DFT results

Ag2 O3 Pd1 (No. 161); r2SCAN; formation energy: -0.32 eV/atom
Cl6 Mn1 Ni2 (No. 164); r2SCAN+U+rVV10; formation energy: -1.23 eV/atom
Ti2In5 (P4/mbm); r2SCAN; formation energy: -0.25 eV/atom
K3 Mo1 O4 (No. 11); r2SCAN+U; formation energy: -1.95 eV/atom
Re1 V2 W1 (No. 123); r2SCAN; formation energy: -0.29 eV/atom
Mg3 N7 Zr4 (No. 139); r2SCAN+rVV10; formation energy: -1.71 eV/atom
O9 P2 Sb2 Tl2 (No. 8); r2SCAN; formation energy: -1.80 eV/atom
Sr2GeI2 (P21/m); r2SCAN+rVV10; formation energy: -1.46 eV/atom
Ge1 O4 Ti1 (No. 14); r2SCAN; formation energy: -2.53 eV/atom
Po1 Sn1 (No. 198); r2SCAN; formation energy: -0.10 eV/atom
BS (boron monosulfide) (No. 194); HSE06+D3; formation energy: -0.50 eV/atom
Hf12 Li3 Mg1 N16 (No. 38); r2SCAN; formation energy: -1.82 eV/atom
orthorhombic magnesium silicon nitride (No. 33); r2SCAN+rVV10; formation energy: -1.42 eV/atom
As2 Ca3 O6 (No. 2); r2SCAN; formation energy: -2.49 eV/atom
CaGeO3 (calcium metagermanate) (No. 74); r2SCAN; formation energy: -2.46 eV/atom [measured: CaGeO3 (P-1): formation enthalpy -1280 kJ/mol (298 K, thermochemical tables)]
Al3 F12 Mg1 N1 O1 (No. 160); r2SCAN+rVV10; formation energy: -3.32 eV/atom
Ag1 Al1 As1 K2 Sb1 (No. 12); r2SCAN; formation energy: -0.52 eV/atom
In3VO4 (P63); r2SCAN+U; formation energy: -1.61 eV/atom
Ge1 Mn1 Pt1 (No. 62); r2SCAN; formation energy: -0.48 eV/atom
Hf1 Mo2 O5 (No. 63); r2SCAN+U; formation energy: -2.54 eV/atom
N1 W7 (No. 12); r2SCAN; formation energy: -0.05 eV/atom
Pt5Se4 (P21/c); r2SCAN; formation energy: -0.38 eV/atom [measured: formation enthalpy -242.7 kJ/mol (monoclinic, 298 K)]
Be3 Te4 Zn1 (No. 121); r2SCAN+rVV10; formation energy: -0.47 eV/atom
Ba2 Ir1 O6 Pt1 (No. 12); r2SCAN; formation energy: -1.73 eV/atom
Ag7 Ge2 Pd2 Ru4 Si1 Zn2 (No. 123); PBEsol; formation energy: -0.23 eV/atom
Hf2MoO6 (P-1); r2SCAN+U; formation energy: -3.21 eV/atom
N4 Y3 Zn2 (No. 166); r2SCAN; formation energy: -1.20 eV/atom
Cu4 S5 Se1 Si2 (No. 8); r2SCAN; formation energy: -0.51 eV/atom
Cs2LiScF6 (Fm-3m); r2SCAN; formation energy: -3.57 eV/atom
Be1 Cu2 O2 (No. 139); r2SCAN+U; formation energy: -1.47 eV/atom
Ge2 O6 Pt1 (No. 162); r2SCAN; formation energy: -1.34 eV/atom
Sb4TeSe5 (R-3m); r2SCAN+rVV10; formation energy: -0.23 eV/atom